Simulation summary

## ordered In0.75Ga0.25P [Cm]
DFT-LDA results
computed minimum direct energy gap: 0.607 eV
experimental value: In0.75Ga0.25P (P63mc): band gap = 1.6 eV (nanostructure, 10 K, photoluminescence assigned to band-to-band emission)

## Si2GeO6 [C222]
DFT-LDA results
computed minimum direct energy gap: 4.492 eV